DFT results

Formula, Symmetry, Theory, Volume per atom [Å³ per atom], experimental value
Mg4Te3Se, Pmm2, r2SCAN+rVV10, 31.4, -
As3CsO12Sn2, R-3c, hybrid DFT (HSE06), 15.5, -
RuTeSe, P213, r2SCAN+rVV10, 19.8, -
Ag2MgGeTe4, I-4, r2SCAN+rVV10, 31.4, -
Zn3Te2Se, Imm2, DFT (r2SCAN), 26.5, -
Ge2MgMnO6, R3, r2SCAN+U, 10.1, -
Fe13Ga3, Pm-3m, DFT (r2SCAN), 12.0, -
Cs2Mg3SnP4, Ibam, DFT (r2SCAN), 28.4, -
Dy3GaS6, Cmc2_1, DFT (r2SCAN), 22.8, -
MgAg2Au3, Cmmm, DFT (r2SCAN), 17.3, -
Au3Pb, I4/mmm, DFT (r2SCAN), 20.4, -
CuHgSI, Pna21, r2SCAN+rVV10, 25.9, volume = 26.11 Å³/atom (diffraction)